K3NiO2 (space group P41212); DFT-r2SCAN; mean atomic spin moment of nickel including its induced spin density: 1 Bohr magnetons
Fe2Rh5Zn (space group I4/mmm); DFT-r2SCAN; Fe 3d electron count per atom (filled states): 6.4; iron 3d band centre (filled states only, Fermi level at zero): -3.79 eV; Rh 4d electron count per atom (filled states): 8.4; rhodium 4d band centre (filled states only, Fermi level at zero): -2.73 eV; Zn 3d electron count per atom (filled states): 10; zinc 3d band centre (filled states only, Fermi level at zero): -7.09 eV
YGeSi (space group Cmcm); DFT-r2SCAN; reflectance (λ = 450 nm): 49 %; reflectance (λ = 550 nm): 48 %; reflectance (λ = 633 nm): 52 %; reflectance (λ = 650 nm): 53 %
Ag<sub>13</sub>In<sub>2</sub> (space group P-1); DFT-r2SCAN; average volume per atom: 17.9 A^3/atom
Ti<sub>3</sub>PN<sub>2</sub> (space group P6<sub>3</sub>/mmc); DFT-r2SCAN; imaginary part of the dielectric constant due to interband transitions at 0.5 eV: 69; imaginary part of the dielectric constant due to interband transitions at 0.75 eV: 50; imaginary part of the dielectric constant due to interband transitions at 1 eV: 50; imaginary part of the dielectric constant due to interband transitions at 1.25 eV: 62; imaginary part of the dielectric constant due to interband transitions at 1.5 eV: 39; imaginary part of the dielectric constant due to interband transitions at 2 eV: 15
Fe2RhO6 (space group P42/mnm); r²SCAN+U; bare plasma frequency ω<sub>pl</sub>: 1.46 eV; root mean square (RMS) electron velocity on the Fermi surface: 2.12 ×10⁵ m/s; product of electrical resistivity ρ and carrier mean free path λ: 52.2 ×10⁻¹⁶ Ω m²; minimum plasma frequency: 1.06 eV; largest intraband plasma frequency: 1.62 eV; product of bulk resistivity and mean free path (ρ<sub>0λ</sub>) along the optimal axis: 43.2 ×10⁻¹⁶ Ω m²
LiGe (space group I4<sub>1</sub>/a); DFT-r2SCAN; imaginary part of the dielectric constant due to interband transitions at 3 eV: 17; imaginary part of the dielectric constant due to interband transitions at 5 eV: 8.8
ordered Hf<sub>0.5</sub>Zr<sub>0.5</sub>Pd<sub>3</sub> (space group P6<sub>3</sub>/mmc); DFT-r2SCAN; Hf 5d electron count per atom (filled states): 2.7; hafnium 5d band centre (filled states only, Fermi level at zero): -3.65 eV; Zr 4d electron count per atom (filled states): 2.8; zirconium 4d band centre (filled states only, Fermi level at zero): -3.49 eV; Pd 4d electron count per atom (filled states): 9.3; palladium 4d band centre (filled states only, Fermi level at zero): -3.69 eV
BiZrGe2O8 (space group I-4m2); DFT-r2SCAN; DOS at E<sub>F</sub> with SOC: 0.19 per eV per atom
CaRhIr<sub>2</sub>B<sub>2</sub> (space group Cmmm); DFT-r2SCAN; average imaginary part of the interband relative permittivity (800–2500 nm): 21
CoPdZn6 (space group P4/mmm); DFT-r2SCAN; formation enthalpy: -0.18 eV atom⁻¹
ordered Sr<sub>0.5</sub>Ca<sub>0.5</sub>F<sub>2</sub> (space group I4<sub>1</sub>/amd); DFT-r2SCAN; hole eff. mass (ab plane): 2.9 m_0; hole effective mass along the c axis: 2.3 m_0
TiCo<sub>3</sub>Ga<sub>2</sub> (space group P-3m1); DFT-r2SCAN; shear modulus: 102 GPa; Young's modulus of elasticity: 256 GPa; ν: 0.26; volumetric mass density: 8.33 g/cm³; B: 176 GPa; universal anisotropy index A^U: 0.32
Ag(NH<sub>3</sub>)I (space group P2<sub>1</sub>/m); r²SCAN+rVV10; distance between the nearest nitrogen and hydrogen atoms: 1.02 Å; distance between the nearest silver and nitrogen atoms: 2.22 Å; distance between the nearest silver and iodine atoms: 2.72 Å
Ta<sub>4</sub>Pd<sub>3</sub>Te<sub>16</sub> (space group C2/m); r²SCAN+rVV10 (remark: metallic, and in good metals electrons carry most of the heat); B/G: 1.91; longitudinal elastic wave velocity (v<sub>l</sub>): 2.76 km/s; transverse elastic wave velocity v<sub>t</sub>: 1.53 km/s; v<sub>m</sub>: 1.71 km/s; T<sub>D</sub>: 169 K; minimum lattice thermal conductivity κ<sub>min</sub>: 0.36 W/m·K [experimental value: Debye temperature 159.1 K (monoclinic layered, calorimetric, low-temperature specific heat)]
Ca<sub>6</sub>Ag<sub>16</sub>N (space group Im-3m); DFT-r2SCAN; distance between the nearest calcium and nitrogen atoms: 2.50 Å; first-neighbor distance r(Ag–Ag): 2.79 Å
Sc<sub>6</sub>C<sub>3</sub>S<sub>2</sub> (space group C2/m); DFT-r2SCAN; shear modulus: 80.3 GPa; Young's modulus of elasticity: 194 GPa; ν: 0.21; volumetric mass density: 3.43 g/cm³; B: 109 GPa; universal anisotropy index A^U: 0.08
MgPd<sub>3</sub>B (space group C2); DFT-r2SCAN; average imaginary part of the interband relative permittivity (800–2500 nm): 39
La<sub>2</sub>IrCuAs<sub>2</sub>O<sub>2</sub> (space group P-4m2); DFT-r2SCAN; formation enthalpy: -1.96 eV atom⁻¹
CaYIr<sub>4</sub> (space group F-43m); DFT-r2SCAN; imaginary part of the dielectric constant due to interband transitions at 3 eV: 9.2; imaginary part of the dielectric constant due to interband transitions at 5 eV: 6.0
Sr<sub>2</sub>ScCrAsO<sub>3</sub> (space group P4/nmm); DFT-r2SCAN; average Bader charge of Sr: 1.55 e; average Bader charge of Sc: 2.00 e; average Bader charge of Cr: 0.74 e; average Bader charge of As: -1.47 e; average Bader charge of O: -1.46 e
C<sub>28</sub>H<sub>26</sub>Cu<sub>2</sub>N<sub>6</sub>S<sub>4</sub> (space group P-1); r²SCAN+rVV10; formation enthalpy: -0.01 eV atom⁻¹
CuRhF<sub>5</sub> (space group C2/c); r²SCAN+rVV10; electron effective mass m*: 36.00 m_0
Cs<sub>3</sub>Tl<sub>2</sub>NpCl<sub>9</sub> (space group P-3m1); r²SCAN+U; unsigned on-site spin magnetic moment (Np, w/ SOC): 2.75 Bohr magnetons
BaSmCuSe<sub>2</sub>S (space group Cmcm); DFT-HSE06 (remark: 4f levels left out); calculated band gap E<sub>g</sub>: 1.75 eV
ordered Ba<sub>0.75</sub>Sr<sub>0.25</sub>Cl<sub>2</sub> (space group I4/mmm); r²SCAN+rVV10; principal component of the electric field gradient at the strontium site: 0.011 ×10²¹ V/m²; EFG asymmetry (Sr): 0.00; unsigned quadrupole coupling constant (QCC) of Sr: 0.083 MHz; highest nuclear quadrupole resonance frequency of strontium: 0.014 MHz; principal component of the electric field gradient at the chlorine site: 0.91 ×10²¹ V/m²; EFG asymmetry (Cl): 0.17
Si2TeSe3 (space group Cm); r²SCAN+rVV10; elastic constant C<sub>44</sub>: 3.9 GPa; elastic constant C<sub>55</sub>: 4.5 GPa; elastic constant C<sub>66</sub>: 3.1 GPa; elastic constant C<sub>15</sub>: -4.9 GPa; elastic constant C<sub>25</sub>: 3.9 GPa; elastic constant C<sub>35</sub>: 4.0 GPa
LaTbS3 (space group Pnma); DFT-r2SCAN; distance between the nearest terbium and sulfur atoms: 2.77 Å; distance between the nearest lanthanum and sulfur atoms: 2.87 Å
Ag<sub>3</sub>IBr<sub>2</sub> (space group Imm2); r²SCAN+rVV10; principal component of the electric field gradient at the iodine site: -3.37 ×10²¹ V/m²; EFG asymmetry (I): 0.83; unsigned quadrupole coupling constant (QCC) of I: 56.0 MHz; highest nuclear quadrupole resonance frequency of iodine: 15.2 MHz; principal component of the electric field gradient at the bromine site: -3.83 ×10²¹ V/m²; EFG asymmetry (Br): 0.48
Mg2FeRh4Ge (space group P4/mmm); DFT-r2SCAN (remark: metallic, and in good metals electrons carry most of the heat); B/G: 1.94; longitudinal elastic wave velocity (v<sub>l</sub>): 5.85 km/s; transverse elastic wave velocity v<sub>t</sub>: 3.23 km/s; v<sub>m</sub>: 3.60 km/s; T<sub>D</sub>: 446 K; minimum lattice thermal conductivity κ<sub>min</sub>: 1.2 W/m·K
Co3TeO8 (space group P63mc); r²SCAN+U; elastic constant C<sub>11</sub>: 285 GPa; elastic constant C<sub>12</sub>: 93.2 GPa; elastic constant C<sub>13</sub>: 87.4 GPa; elastic constant C<sub>33</sub>: 252 GPa; elastic constant C<sub>44</sub>: 87.8 GPa
SrCr2P2 (space group I4/mmm); DFT-r2SCAN; B<sub>0</sub>: 65 GPa